First-principles data

MS-PBEl gives Pt2ZnGa2 (No. 164) (remark: doubtful: it includes the strain energy of another functional's geometry) a ΔHf of -0.61 eV/atom.

DFT-r2SCAN predicts that the (11-20) surface plane of Mg2Zn3S3Te2 (No. 160) (d_slab = 4.1 Å) has a surface energy per unit area of 0.34 J/m^2.

PET-OMat-S (machine-learned potential) predicts that HfTa4Si3 (I4/mcm) has a minimum optical phonon frequency ω_min at the Γ point (imaginary modes negative) of 87.41 cm^-1.

DFT (LDA) gives a neutral N interstitial (N_i) in TaVN (No. 156) (calculated in a cell of 27 atoms) a DOS near EF (about ±0.4 eV) of 0.579 states/eV per atom.

OFR2 gives a neutral vacant La site (VLa) in La6YSe8 (No. 139) (calculated in a cell of 30 atoms) a DOS near EF (about ±0.4 eV) of 0.457 states/eV per atom.

PBEsol+SOC predicts that neutral antisite Rh on the S sublattice (RhS) in NaRhS2 (No. 166) (calculated in a cell of 28 atoms) (remark: doubtful: the moment doesn't fit the electron count, so bands are partly filled on this k-mesh) has a total spin magnetic moment of the cell of 0.817 μB, a highest spin moment of any atom of 0.471 μB and a largest orbital moment magnitude on any atom of 0.110 μB.

SCAN+rVV10 predicts that a N-for-O substitution (NO) (1-fold site) in Sn3PO4F3 (No. 1) (site fraction 1/12) (remark: doubtful: it includes the strain energy of another functional's geometry) has an energy of substitution of 4.44 eV.

DFT-r2SCAN gives a neutral vacant Zr site (VZr) in ZrNb2MoN4 (No. 156) (supercell size: 32 atoms, reference: pure elements) a defect formation enthalpy ΔHf of 0.78 eV.

DFT (LDA) gives InYGa (No. 189) a DOS near EF (about ±0.4 eV) of 0.568 states/eV per atom.

DFT-r2SCAN predicts that the (0001) surface of Fe3Co4Ge2 (P-3m1) (7.4 Å film) has a WF of 4.30 eV.

DFT-PBEsol predicts that A15 Mo3Pt (Pm-3n) has a DOS near EF (about ±0.4 eV) of 0.993 states/eV per atom.

DFT (LDA) predicts that S substituting for Se (site 3 of 3) in Sc6BSe5 (C2/m) (1 in 15) has a DOS near EF (about ±0.4 eV) of 0.446 states/eV per atom.

DFT-HSE06 gives the (001) surface plane of ZrIr2 (No. 141) (d_slab = 12.3 Å) (remark: doubtful: it includes the strain energy of another functional's geometry) a surface energy per unit area of 2.68 J/m^2.

DFT-r2SCAN predicts that a La-for-Y substitution (LaY) in Y3Ni6Al2 (No. 229) (site fraction 1/12) has an energy of substitution of 0.68 eV.

DFT (LDA) predicts that Ag2AlBO4 (No. 82) has a conduction-band effective mass of 0.39 m0.

Stillinger-Weber (force field) gives Cd2Hg2Te3S (No. 1) an average volume per atom of 31.4 Å3/atom.

SCAN predicts that HfTeHI (No. 160) has a conduction-band effective mass of 0.65 m0.

r2SCAN+rVV10 gives hexagonal MnCoGe a DOS near EF (about ±0.4 eV) of 0.462 states/eV per atom, a spin polarisation in the vicinity of the Fermi level of -9.51 % and a highest spin moment of any atom of 3.654 μB. When it is measured, the ordered moment is 2.4 μB (hexagonal Ni2In-type, for Mn, NMR).

DFT-PBEsol gives the (11-20) surface of Co3Al4 (R3m) (4.1 Å film) a DOS near EF (about ±0.2 eV) of 1.025 states/eV per atom, a spin polarisation in the vicinity of the Fermi level of -43.58 % and a highest spin moment of any atom of 1.665 μB.

rVV10 gives Pt3GaO8 (No. 166) a DOS near EF (about ±0.4 eV) of 0.635 states/eV per atom.

PBEsol+DMFT gives the (11-20) surface plane of BaVAsO6 (No. 149) (d_slab = 10.0 Å) a long-time d-shell moment in the paramagnet (maximum over sites) of 0.000 μB and a largest equal-time local magnetic moment of any d shell of 1.481 μB.

HISS gives the (101) surface plane of Zr6C2N (No. 136) (d_slab = 9.5 Å) a DOS near EF (about ±0.2 eV) of 0.413 states/eV per atom.

DFT-PBEsol predicts that the (10-10) surface of Cu2Al (P-3m1) (7.1 Å film) has a calculated Eg of 0.00 eV.

r2SCAN+rVV10 predicts that NbRh3 (No. 221) has a DOS near EF (about ±0.4 eV) of 0.583 states/eV per atom.